[HSE06] LiAg3HfS4 (No. 215): theoretical band gap = 2.44 eV
[r²SCAN+rVV10] Na3TlBr4 (No. 221): net magnetic moment = 0.00 μB per atom
[PBE] BaCuF4 (No. 36): density = 5.02 g/cm³, energy above competing phases = 25 meV/atom, cohesive energy = 4.38 eV/atom, states at Fermi level = 0.30 per eV per atom
[r²SCAN] Cu2CrO4 (No. 141): density = 5.43 g/cm³, energy above competing phases = 74 meV/atom, cohesive energy = 4.53 eV/atom, states at Fermi level = 0.21 per eV per atom
[PBE] MnGa3O6 (P-1): density = 5.36 g/cm³, energy above competing phases = 32 meV/atom, cohesive energy = 4.80 eV/atom
[r²SCAN+rVV10] potassium pentafluoroantimonate (K2SbF5) (No. 63): formation energy = -2.87 eV per atom
[r²SCAN] La2Mg3Al (No. 166): density = 3.95 g/cm³, energy above competing phases = 14 meV/atom, cohesive energy = 3.01 eV/atom, states at Fermi level = 0.66 per eV per atom
[r²SCAN+rVV10] vanadium(III) oxide hydroxide (VO(OH)) (No. 29): density = 4.27 g/cm³, energy above competing phases = 6 meV/atom, cohesive energy = 5.35 eV/atom [experiment: VO(OH) (montroseite, Pnma): density 4 g/cm³]
[r²SCAN+rVV10] Na2MgGeS4 (No. 7): density = 2.60 g/cm³, cohesive energy = 3.70 eV/atom
[scattering in proportion to the density of states in r²SCAN] DyGa3Ge3 (No. 146), temperature: 300: Seebeck coefficient without doping at 300 K, with scattering in proportion to the density of states = 68 μV/K
[DD-RSH-CAM with spin-orbit coupling] zinc fluorogermanate (ZnGeF6) (No. 148): theoretical excess of the least direct gap over the band gap by DD-RSH-CAM = 0.00 eV
[PBE] MgIn2S4 (Imma): volume = 21.8 Å³ per atom [experiment: MgIn2S4 (Fd-3m): volume 21.80 Å³/atom (diffraction)]